DFT results

| Crystal | Space group | experiment | Functional | Calculated bandgap energy [eV] |
|---|---|---|---|---|
| CrCuP2Se6 | C2, No. 5 | - | HSE06 hybrid DFT | 1.37 |
| AuBa2P | Fm-3m, No. 225 | - | r²SCAN+rVV10 | 0.87 |
| V3PdO9 | C2/c, No. 15 | - | HSE06 hybrid DFT | 1.62 |
| InPS4 | P21/c, No. 14 | InPS4 (I-4): band gap = 3.44 eV | HSE06 hybrid DFT | 2.89 |
| Pd10LaBa | Pmmm, No. 47 | - | r2SCAN meta-GGA | 0.00 |
| C14H20CoN10O8 | P-1, No. 2 | - | HSE06 hybrid DFT | 4.49 |
| KIr(PO4)2 | C2/m | - | HSE06 hybrid DFT | 1.55 |
| AlLu3O6 | Cmc21, No. 36 | - | r2SCAN meta-GGA | 4.67 |